DFT results

compound, symmetry, system, method, remark, calculated band gap [eV], expt.
Pb3TaHf2O9, P-3m1, -, SCAN, -, 0.00, -
monoclinic Co2Cu2Fe3, "C2/m, #12", -, MS1, -, 0.00, -
TaW3S7Te, P3m1, +3% uniaxial strain along [11-20], HSE06+D3(BJ), -, 0.00, -
trigonal ordered In0.5Al0.5As, "P3m1, #156", with the lattice vectors of GaAlAs2, GW (G₀W₀@r²SCAN), -, 1.47, -
wolframite indium tantalate, -, shear strain of +1.5% between the [100] and [010] directions, HSE06@PBE, -, 5.45, -
rhombohedral VLi3S3Te, "R3m, #160", -, PBEsol, -, 1.43, -
monoclinic ordered SnS0.5Se1.5, "C2/m, #12", "C2/m ordered phase, 46% dissimilar pairs", r²SCAN0, -, 3.27, -
orthorhombic In2GaB2P4N, "Imm2, #44", -, r2SCAN, -, 0.00, -
cubic UNaK2I6, "Fm-3m, #225", -, PBEsol+U, doubtful, 0.00, -
monoclinic PtMnSeS3, "Cm, #8", -, rev-vdW-DF2, -, 0.00, -
Mg3HgZn2S6, P1, P1 order with 50% unlike pairs, evGW@r²SCAN, -, 3.89, -
tetragonal RaLi2GeSe4, "I-42m, #121", "[100] axis strained by -2.4%, remaining dimensions unchanged", HSE06, -, 2.43, -
orthorhombic palladium monosilicide, -, at a pressure of 3 GPa, optPBE-vdW, -, 0.00, "PdSi (B31, Pnma) at ambient pressure: band gap = 0 eV (a metal, no gap)"
rhombohedral Cr2NiScO6, "R3, #146", -3.6% uniaxial strain parallel to [11-20], WC, -, 0.00, -
monoclinic molybdenum diselenide, "C2/m, #12", with the lattice vectors of MoTe2, optB88-vdW, -, 0.00, "unstrained MoSe2 (2H, P63/mmc): band gap = 1.1 eV (indirect, bulk)"
triclinic ordered P2Te0.25Se2.75, "P1, #1", -, r²SCANh, -, 2.32, -
CdSnO3, R-3c, "+2% biaxial strain in the (0001) plane, other dimensions held", PBEsol+D3(BJ), -, 0.46, unstrained CdSnO3 (Pnma): optical gap = 3.0 eV (at an unstated temperature)
trigonal Al2In4N5Sb, "P3m1, #156", -, HSE06, -, 0.00, -
Zr2B3, Cmcm, +2% uniaxial strain along [001], HSE06, -, 0.00, -
HfTi2Pt4Sb4, Aem2, -, HSE06, -, 1.36, -
B1 yttrium nitride, -, -1.5% (111) biaxial strain, GW (G₀W₀@r²SCAN), -, 0.71, unstrained YN (Fm-3m): band gap = 1.5 eV
triclinic C9H7As3, "P-1, #2", at a pressure of 1 GPa, rev-vdW-DF2, -, 0.73, -
orthorhombic MnCoFe, "Pnma, #62", -, HSE06, -, 0.00, -
hexagonal Lu3O, "P63/mcm, #193", with the lattice vectors of Sc3O, HSE06, -, 0.00, -